First-principles data

Calculations on chalcopyrite CuAlSe2 (space group I-42d) with PBEsol yield an atomic volume of 21.3 Å³ per atom. Measurements on it find a volume of 21.54 Å³/atom (diffraction).
With PBEsol, we obtain for CaCdO2 (space group #123) an atomic volume of 13.3 Å³ per atom.
With r²SCAN+D3(BJ), we obtain for LiZnP (space group F-43m) (-1.5% uniaxial strain along [001]) an atomic volume of 14.9 Å³ per atom. In the lab, unstrained LiZnP (F-43m) shows a volume of 16.08 Å³/atom (diffraction).
Calculations on Sr4SO3 (space group #221) with LDA yield an atomic volume of 19.1 Å³ per atom.